Calculated properties

| crystal | space group | system | theory | result | lab value |
|---|---|---|---|---|---|
| ordered Ge0.125Si0.875 | Pm | +4.5% shear, axes [010] and [100] | DFT-r2SCAN | lowest optical phonon at the zone centre (negative if imaginary) 91.31 cm⁻¹ | - |
| TiSiC2 | P3m1 | +2% biaxial strain parallel to (0001) | DFT-r2SCAN | lowest optical phonon at the zone centre (negative if imaginary) 80.38 cm⁻¹; mean electronic relative permittivity 11.17; long-wavelength refractive index (mean over directions) 3.342 | - |
| Hg2STe | P3m1 | on the lattice of Cd2STe | DFT (LDA) | lowest optical phonon at the zone centre (negative if imaginary) 11.09 cm⁻¹ | - |
| tungsten rhenium sulfide (WReS6) | P4/m | - | MACE-MPA-0 (machine-learned potential) | lowest optical phonon at the zone centre (negative if imaginary) -110.0 cm⁻¹ | - |
| titanium platinum palladium germanide (Ti3PtPd2Ge3) | Amm2 | - | MACE-MPA-0 (machine-learned potential) | lowest optical phonon at the zone centre (negative if imaginary) 68.55 cm⁻¹ | - |
| ordered Mg0.5Zn0.5Se | P6_3mc | - | PET-OMat-S+D3(BJ) (machine-learned potential) | lowest optical phonon at the zone centre (negative if imaginary) 32.02 cm⁻¹ | - |
| Zr5C2N3 | C2/m | - | SevenNet-0 (machine-learned potential) | lowest optical phonon at the zone centre (negative if imaginary) 124.0 cm⁻¹ | - |
| NbMo2 intermetallic | Fmmm | - | DFT-PBE | lowest optical phonon at the zone centre (negative if imaginary) 144.4 cm⁻¹ | - |
| HfGeTi2O8 | P2 | - | DFT-PBEsol | lowest optical phonon at the zone centre (negative if imaginary) 108.4 cm⁻¹; mean electronic relative permittivity 5.303; long-wavelength refractive index (mean over directions) 2.303 | - |
| KSrCO3F | P-6m2 | ε_[0001] = +1.5%, uniaxial | DFT-r2SCAN | lowest optical phonon at the zone centre (negative if imaginary) 74.35 cm⁻¹; mean electronic relative permittivity 2.239; long-wavelength refractive index (mean over directions) 1.496; birefringence (extraordinary less ordinary index) -0.109 | unstrained KSrCO3F (P-6m2): size of the birefringence 0.1049 (at 1064 nm, refractive indices measured at five wavelengths) |
| GaS | - | sheet, +0.8% uniaxial strain in its plane, at right angles to a shortest lattice vector | PET-OMat-S (machine-learned potential) | lowest optical phonon at the zone centre (negative if imaginary) 68.26 cm⁻¹ | - |
| calcium titanium tin oxide (Ca2TiSnO6) | P4mm | - | DFT-PBEsol | lowest optical phonon at the zone centre (negative if imaginary) 21.21 cm⁻¹; mean electronic relative permittivity 4.793 | - |
| ordered AlAs0.75Sb0.25 | Pmm2 | -2.4% biaxial strain parallel to (100) | GFN1-xTB (tight binding) | lowest optical phonon at the zone centre (negative if imaginary) -36.03 cm⁻¹ | - |
| ZrVC2 | C2/m | - | PET-OMat-S (machine-learned potential) | lowest optical phonon at the zone centre (negative if imaginary) 109.3 cm⁻¹ | - |
| rhombohedral Sb | - | ε_[0001] = -0.75%, uniaxial | PET-OMat-S (machine-learned potential) | lowest optical phonon at the zone centre (negative if imaginary) 113.3 cm⁻¹ | - |
| ordered Cs0.25K0.75Cl | Pm-3m | - | CHGNet 0.3.0 (machine-learned potential) | lowest optical phonon at the zone centre (negative if imaginary) 29.58 cm⁻¹ | - |